| Formula | Space group | System | Functional | Atomic volume [Å³ per atom] | expt. |
|---|---|---|---|---|---|
| mixed-valence perovskite CsAuBr₃ | - | - | r2SCAN | 35 | - |
| Na$_3$BrI$_2$ | P4/mmm, No. 123 | - | PBEsol | 29 | - |
| SrSc2Si2 | P4mm | - | PBE | 32 | - |
| Pd$_2$Pt$_2$GeSi$_3$ | Pm, No. 6 | uniaxial strain ε = -1.5% along [010] | PBEsol | 15 | - |
| SnGe2SiO8 | Immm | - | r2SCAN | 10 | - |
| PdPb$_2$ | I4/mmm, No. 139 | - | rev-vdW-DF2 | 24 | PdPb2 (I4/mcm): volume 22.95 Å³/atom (diffraction) |
| WNbSe$_3$Te | P3m1, No. 156 | uniaxial strain ε = -1% along [1-100] | rev-vdW-DF2 | 22 | - |
| K2ClBr | P4/mmm | at 1.5 GPa | RPBE | 35 | - |
| Mg2Cd3Zn3O8 | P3m1 | - | MACE-MPA-0 (machine-learned potential) | 14 | - |
| Pb3ZnS4 | R-3m | at 2 GPa | MACE-MPA-0+D3(BJ) (machine-learned potential) | 23 | - |
| Hf$_6$CN$_3$ | Pm, No. 6 | +0.75% biaxial strain parallel to (100) | r2SCAN | 14 | - |
| SrGaNO2 | P4/mmm | - | PET-OMat-S (machine-learned potential) | 13 | - |
| PbMgO$_3$ | R-3, No. 148 | at p = 5 GPa | PET-OMAD-S+D3(BJ) (machine-learned potential) | 12 | - |
| elemental sulfur (S) | R-3, No. 148 | - | PET-OMAD-S+D3(BJ) (machine-learned potential) | 20 | volume 23.56 Å³/atom (183 K, diffraction) |
| lithium cobalt(II) phosphate (LiCoPO$_4$) | Pnma, No. 62 | - | PBE+U | 10 | volume 10.12 Å³/atom (298 K, diffraction) |
| NbTiN$_2$ | P4/mmm, No. 123 | uniaxial strain ε = -2% along [100] | PBE | 10 | - |